crystal, space group, case, theory, remark, result, experiment
Au5Ag6Ga, C2/m, -, DFT (r2SCAN), -, a-axis length 9.703 Å; b 8.758 Å; unit cell dimension c 4.952 Å, -
InAl5Sb6, P3m1, "Pb substituting for In (Pb_In), sublattice concentration 1/4", DFT (r2SCAN), -, "a-axis length 4.415 Å; unit cell dimension c 21.75 Å; doped-site bond distance d_avg, averaged over the 4 nearest neighbours 2.931 Å; ΔV/V (per-atom volumes) 0.742 %", -
MnFeAl2, I-4m2, "Zn substituting for Al (Zn_Al) (site 2 of 2), sublattice concentration 1/18", DFT (r2SCAN), -, "a-axis length 3.666 Å; unit cell dimension c 7.944 Å; doped-site bond distance d_avg, averaged over the 12 nearest neighbours 2.664 Å; ΔV/V (per-atom volumes) 0.149 %", -
VPt14Ni, P4/mmm, -, DFT (r2SCAN), -, a-axis length 5.499 Å; unit cell dimension c 7.881 Å, -
Sc3Ir2Co, P-3m1, -, DFT (PBEsol), -, a-axis length 4.467 Å; unit cell dimension c 10.94 Å, -
Ag2HgGeSe2Te2, C2, -, hybrid DFT (HSE06), -, a-axis length 8.848 Å; b 12.00 Å; unit cell dimension c 6.217 Å; ρ_calc 6.329 g/cm3; average nearest-neighbor distance 2.564 Å; mean separation ⟨d⟩ between germanium and its 4 closest neighbors 2.494 Å, -
LaYGeSe, R3m, -, DFT (r2SCAN), -, a-axis length 4.265 Å; unit cell dimension c 21.02 Å; ρ_calc 5.708 g/cm3; average nearest-neighbor distance 2.968 Å; min. internuclear distance 2.926 Å, -
MgC2, P42/mnm, "Cl substituting for Mg (Cl_Mg), sublattice concentration 1/16", hybrid DFT (HSE06), -, a-axis length 3.923 Å; unit cell dimension c 5.005 Å; ΔV/V (per-atom volumes) 0.897 %, -
Cd2SSe, Pmm2, -, DFT (r2SCAN), -, a-axis length 4.248 Å; b 8.501 Å; unit cell dimension c 11.99 Å, -
AgZn2GaSe4, Pm, "Sn substituting for Ga (Sn_Ga), sublattice concentration 1/4", DFT (r2SCAN), -, "a-axis length 6.718 Å; b 4.059 Å; unit cell dimension c 7.192 Å; doped-site bond distance d_avg, averaged over the 4 nearest neighbours 2.730 Å; ΔV/V (per-atom volumes) 2.212 %", -
Fe3Rh4Cu, P4/mmm, "Ni substituting for Cu, 1 in 4", DFT (PBEsol), -, "a-axis length 4.180 Å; unit cell dimension c 5.883 Å; doped-site bond distance d_avg, averaged over the 8 nearest neighbours 2.559 Å; ΔV/V (per-atom volumes) -0.308 %", -
ZnV2O4, Fd-3m, -, DFT (PBEsol), not the ground state, a-axis length 8.323 Å, a = 8.409 Å (diffraction)
FrSnAs, P63mc, -, DFT (r2SCAN), -, a-axis length 4.256 Å; unit cell dimension c 14.29 Å; ρ_calc 6.174 g/cm3; average nearest-neighbor distance 3.050 Å; min. internuclear distance 2.766 Å, -
Sc3Pd7, P-1, "Zn substituting for Pd (site 4 of 4), 1 in 21", DFT (PBEsol), -, "a-axis length 4.033 Å; b 5.540 Å; unit cell dimension c 7.527 Å; doped-site bond distance d_avg, averaged over the 12 nearest neighbours 2.791 Å; ΔV/V (per-atom volumes) -0.083 %", -
A15 Nb3Pt, -, "Lu substituting for Pt (Lu_Pt), sublattice concentration 1/8", DFT (r2SCAN), -, "a-axis length 5.200 Å; doped-site bond distance d_avg, averaged over the 12 nearest neighbours 2.962 Å; ΔV/V (per-atom volumes) 1.661 %", -
La2Pt3HfGe4, C222, -, DFT (r2SCAN), -, a-axis length 6.106 Å; b 6.108 Å; unit cell dimension c 10.85 Å, -
ScPt3Al2, P63/mmc, -, DFT (r2SCAN), -, a-axis length 4.272 Å; unit cell dimension c 12.11 Å; ρ_calc 11.88 g/cm3; average nearest-neighbor distance 2.612 Å; min. internuclear distance 2.542 Å, -
AuAl, Pnma, -, DFT (r2SCAN), doubtful: the cell's symmetry or starting geometry may have kept it from a lower structure, a-axis length 6.176 Å; b 3.547 Å; unit cell dimension c 6.298 Å, -
Mg2Cd3Se2Te3, F222, -, hybrid DFT (HSE06), -, a-axis length 4.496 Å; unit cell dimension c 31.69 Å; ρ_calc 4.803 g/cm3; average nearest-neighbor distance 2.733 Å; mean separation ⟨d⟩ between selenium and its 4 closest neighbors 2.685 Å, -
Mg2Zn4S5Se, Cm, "In substituting for Zn (In_Zn) (site 2 of 4), sublattice concentration 1/12", DFT (r2SCAN), -, "a-axis length 14.60 Å; b 3.925 Å; unit cell dimension c 9.406 Å; doped-site bond distance d_avg, averaged over the 4 nearest neighbours 2.668 Å; ΔV/V (per-atom volumes) 2.435 %", -
inverse spinel NiFe2O4, Imma, "Au substituting for Ni (Au_Ni), sublattice concentration 1/4", DFT (r2SCAN), doubtful: two programs disagree under PBEsol, a-axis length 5.933 Å; ΔV/V (per-atom volumes) 2.989 %, -
chalcopyrite AgGaTe2, -, "Ta substituting for Ag (Ta_Ag), sublattice concentration 1/8", DFT (r2SCAN), -, "a-axis length 6.346 Å; unit cell dimension c 12.33 Å; doped-site bond distance d_avg, averaged over the 4 nearest neighbours 2.663 Å; ΔV/V (per-atom volumes) 1.105 %", -
SrCuZn, P-62m, -, DFT (r2SCAN), -, a-axis length 7.560 Å; unit cell dimension c 4.048 Å; ρ_calc 5.383 g/cm3; average nearest-neighbor distance 2.857 Å; mean separation ⟨d⟩ between copper and its 9 closest neighbors 2.960 Å, -
Ti5Ge3, P63/mcm, "La substituting for Ti (La_Ti) (15-fold site), sublattice concentration 1/20", DFT (r2SCAN), -, "a-axis length 7.598 Å; unit cell dimension c 5.269 Å; doped-site bond distance d_avg, averaged over the 15 nearest neighbours 3.174 Å; ΔV/V (per-atom volumes) 3.559 %", -